Computed values

With GGA-PBE, we obtain for PtCrO2 (R-3m) (remark: not the ground state) a Fermi velocity averaged over the Fermi surface of 6.513 10⁵ m/s and a largest on-site spin moment of 2.803 Bohr magnetons.
Calculations on Si5C3 (P-43m) with GGA-PBEsol (remark: without LO-TO splitting) yield a maximum zone-center phonon frequency (no LO-TO splitting) of 666 cm^-1.
With PET-OMat-S (machine-learned potential), we obtain for KCuNbN2 (P-4m2) an incompressibility of 55 GPa.
Calculations on InAlN2 (P3m1) (-1% uniaxial strain along [0001]) with GGA-PBEsol (remark: without LO-TO splitting) yield a maximum zone-center phonon frequency (no LO-TO splitting) of 715 cm^-1.
Calculations on rock-salt ZrN (Fm-3m) (+2.25% uniaxial strain along [001], other dimensions held) with rev-vdW-DF2 yield an electronic density of states near the Fermi level (within about 0.2 eV) of 0.344 states/eV per atom, a Fermi velocity averaged over the Fermi surface of 9.877 10⁵ m/s, a strain-induced change in total energy of 9.820 meV atom⁻¹ and an applied uniaxial stress (σ > 0 for tension) of 10.85 GPa.
With GGA-PBEsol, we obtain for silicon dioxide (SiO2) (P6_222) (+1.5% uniaxial strain along [1-100]) a volume per atom of 13.9 A^3/atom. Experiment gives unstrained SiO2 (P6222) a volume of 13.23 Å³/atom (diffraction).
With LDA (VWN), we obtain for a free-standing 2D crystal of VReS4 (+1% biaxial strain in its plane) a calculated band gap E_g of 0.91 eV.
With vdW-DF2, we obtain for Ga4TeSeS2 (P3m1) (+1.6% biaxial strain in the (0001) plane, other dimensions held) (remark: doubtful: the gap is so narrow that the bands may be inverted) a hole effective mass (harmonic mean over directions) of 0.243 m₀.
With PW91, we obtain for rock-salt barium selenide (Fm-3m) (at 0.5 GPa) a volume per atom of 36.5 A^3/atom. When BaSe (Fm-3m) at ambient pressure is measured, the volume is 35.94 Å³/atom (diffraction).
With PET-OMAD-S (machine-learned potential), we obtain for SbNbTe4 (Imma) an enthalpy of formation of -0.19 eV atom⁻¹.
Calculations on TaSi (P63/mmc) (at 4.5 GPa) with DFT-LDA (remark: doubtful) yield a Fermi velocity averaged over the Fermi surface of 3.931 10⁵ m/s.
Calculations on Ga2TeSe (P-6m2) (-1.6% uniaxial strain along [1-100]) with PBE+D3(BJ) yield a calculated band gap E_g of 0.28 eV. In the lab, GaTe0.5Se0.5 (alloy, monoclinic, C2/m) shows a band gap of 1.8 eV (nanostructure, photoluminescence).
With PBE+D3(BJ), we obtain for VSnS4 (P2/m) (+0.8% uniaxial strain along [001]) a volume per atom of 19.5 A^3/atom.
With HSEsol, we obtain for In5GaPAs5 (P3m1) a calculated band gap E_g of 0.25 eV.
Calculations on FePt2Ni9 (P4/mmm) (+1% biaxial strain in the (110) plane) with LDA (VWN) yield a total magnetic moment per atom of 0.75 μB per atom.
Calculations on Cs2PdC2 (P-3m1) with DFT-LDA yield a hole effective mass (harmonic mean over directions) of 0.571 m₀.
With SCAN, we obtain for Si5C3Ge2 (R3m) an electronic density of states near the Fermi level (within about 0.2 eV) of 0.206 states/eV per atom.
Calculations on HfSnS4 (P-4m2) with GGA-PBE yield a volume per atom of 21.9 A^3/atom.
With GGA-PBEsol, we obtain for CsCl-type ZrRu a lattice constant a of 3.229 Å, a crystallographic density D_x of 9.486 g/cc and a mean nearest-neighbour distance of 2.796 Å. Measurements on it find a = 3.25 Å (CsCl type).
With rev-vdW-DF2, we obtain for Mo3ReS4Te4 (Pm) (+2.4% biaxial strain in the (001) plane, other dimensions held) an electronic density of states near the Fermi level (within about 0.4 eV) of 0.400 states/eV per atom, a strain-induced change in total energy of 14.97 meV atom⁻¹ and an average in-plane stress (σ_xx + σ_yy)/2 (tensile > 0) of 4.559 GPa.
With revPBE, we obtain for Li2CuW2O8 (P-1) an electron band mass of 1.18 m₀.
Calculations on CuInW2O8 (C2/c) with GGA-PBEsol yield a distance from Cu to its farthest first-shell neighbor of 2.324 Å.
With r²SCAN, we obtain for TaW3Ag (Cm) (+2% uniaxial strain along [001], other dimensions held) a strain-induced change in total energy of 8.332 meV atom⁻¹ and an applied uniaxial stress (σ > 0 for tension) of 7.829 GPa.
With PBEsol+U, we obtain for HfZr2TiO8 (P2) (+0.75% shear strain between [010] and [001]) a calculated band gap E_g of 3.19 eV.
With MACE-MPA-0 (machine-learned potential), we obtain for MgSnO3 (R3m) an enthalpy of formation of -1.82 eV atom⁻¹.
Calculations on InGaSSe (Pm) (+0.75% uniaxial strain along [100]) with DFT-LDA yield a hole effective mass (harmonic mean over directions) of 0.153 m₀.
Calculations on Ga3AlP3Sb (P3m1) with MACE-MPA-0 (machine-learned potential) (remark: without LO-TO splitting) yield a maximum zone-center phonon frequency (no LO-TO splitting) of 429 cm^-1.
Calculations on Hf3Zr2N5 (Immm) with GGA-PBE yield a volume per atom of 11.9 A^3/atom.
With GGA-PBEsol, we obtain for ZrGe2SiO8 (Cmmm) a volume per atom of 9.8 A^3/atom.
With MACE-MPA-0 (machine-learned potential), we obtain for wurtzite boron phosphide (+3% uniaxial strain along [11-20], other dimensions held) a min. optical phonon freq. at Γ (imag. as negative) of 192.6 cm^-1.
Calculations on Ba2GaTaN4 (P4mm) with MACE-MPA-0+D3(BJ) (machine-learned potential) yield a min. optical phonon freq. at Γ (imag. as negative) of 70.69 cm^-1.
With GGA-PBEsol, we obtain for Li3Al2Bi2 (C2/m) a shortest Bi nearest-neighbour distance of 2.777 Å and a distance from Bi to its farthest first-shell neighbor of 2.981 Å.